Computed values

Crystal	Symmetry	Functional	Remark	Result	experimental value
BeB2O4	I-42d	PBE	-	calculated smallest direct band-gap energy E$_g$,dir 7.73 eV	-
TlCsF$_3$	Fm$\bar{3}$m, #225	HSE06	-	calculated smallest direct band-gap energy E$_g$,dir 3.91 eV	-
Ba2CuNbO6	Fm-3m	HSE06	-	calculated smallest direct band-gap energy E$_g$,dir 2.09 eV	-
IrSbTe	P2$_1$3, #198	HSE06	-	calculated smallest direct band-gap energy E$_g$,dir 1.61 eV	-
Ca$_2$SiO$_4$	Fddd, #70	r2SCAN	-	calculated smallest direct band-gap energy E$_g$,dir 5.16 eV	-
NaCl-type AgF	-	PBE0	-	calculated smallest direct band-gap energy E$_g$,dir 3.82 eV; calculated density 6.77 g/cm³	smallest direct gap = 4.63 eV (single crystal, direct transition at zone centre), density = 7.076 g/cm³ (293 K)
K$_2$SO$_3$	P$\bar{3}$m1, #164	r2SCAN+rVV10	-	calculated smallest direct band-gap energy E$_g$,dir 5.53 eV	-
Ta$_2$O$_5$	I4$_1$/amd, #141	r2SCAN	-	calculated smallest direct band-gap energy E$_g$,dir 3.35 eV	Ta2O5 (Amm2): band gap = 4.0 eV (powder, diffuse reflectance)
Ba2Pd3O4Br2	I4/mmm	HSE06	-	calculated smallest direct band-gap energy E$_g$,dir 0.25 eV; calculated density 5.55 g/cm³	-
Cu$_2$BaO$_2$	C222, #21	r2SCAN	-	calculated smallest direct band-gap energy E$_g$,dir 1.37 eV	-
LuSmO$_3$	Cm, #8	PBE	4f levels left out	calculated smallest direct band-gap energy E$_g$,dir 3.71 eV	-
Ag2PdBr6	P-31m	HSEsol	-	calculated smallest direct band-gap energy E$_g$,dir 1.08 eV; calculated density 5.96 g/cm³; energy above the convex hull of competing phases 54 meV/atom	-
Ge$_2$RuI$_6$	P2/m, #10	HSE06	-	calculated smallest direct band-gap energy E$_g$,dir 1.24 eV	-
BiCaO$_3$	R3, #146	r2SCANh	-	calculated smallest direct band-gap energy E$_g$,dir 2.36 eV; calculated density 6.66 g/cm³	-
anti-La2O3-type Mg$_3$N$_2$	-	HSE06	-	calculated smallest direct band-gap energy E$_g$,dir 2.85 eV	Mg3N2 (anti-bixbyite, Ia-3): band gap = 2.8 eV
InKTe$_2$	I$\bar{4}$m2, #119	HSE06	-	calculated smallest direct band-gap energy E$_g$,dir 1.57 eV	-
Sc$_2$Cs$_3$Sb$_3$	P$\bar{6}$2m, #189	HSE06	-	calculated smallest direct band-gap energy E$_g$,dir 1.02 eV	-
KAgO2	C2/m	HSE06	-	calculated smallest direct band-gap energy E$_g$,dir 2.98 eV	-
KZnSb	P63/mmc	HSE06	-	calculated smallest direct band-gap energy E$_g$,dir 1.25 eV; calculated density 3.95 g/cm³; energy above the convex hull of competing phases -104 meV/atom	-
LaLu3TeSe5	P1	HSE06	-	calculated smallest direct band-gap energy E$_g$,dir 2.18 eV	-
Nd2(O2)3	P6/m	HSE06	4f levels left out	calculated smallest direct band-gap energy E$_g$,dir 4.73 eV	-
NbLu$_2$LiO$_6$	P2$_1$/c, #14	HSE06	-	calculated smallest direct band-gap energy E$_g$,dir 5.31 eV; calculated density 7.75 g/cm³	-
La$_2$IBr$_2$	C2/m, #12	HSE06	-	calculated smallest direct band-gap energy E$_g$,dir 0.88 eV	-
BaZrP$_2$O$_8$	P$\bar{3}$m1, #164	HSE06	-	calculated smallest direct band-gap energy E$_g$,dir 5.76 eV	-